{"compound": "ReTaSi", "space_group": "Ima2, no. 46", "system": "under biaxial strain of +0.5% in the (100) plane", "experimental value": "ReTaSi (orthorhombic TiFeSi type, Ima2): a = 6.972, b = 11.574, c = 6.657 Å (300 K, powder XRD, on the paper's own axes)", "method": "DFT-r2SCAN", "a-axis lattice constant [Å]": 6.946, "lattice parameter b [Å]": 11.57, "c [Å]": 6.707, "density [g/cc]": 14.61, "mean nearest-neighbour distance [Å]": 2.529, "smallest first-neighbour distance of rhenium [Å]": 2.419}